Computed values

Compound & Space group & Functional & Result & lab value \\
\hline
AgSb$_2$Se$_3$Cl & C2/m, no. 12 & r2SCAN, of the electrons alone, at long wavelengths & optical anisotropy Δn 1.076; real part of the refractive index 3.328 & - \\
NaZnF3 & Pnma & DFT-r2SCAN & volume per atom 11.6 Å³ per atom & volume 11.72 Å³/atom (293 K, diffraction) \\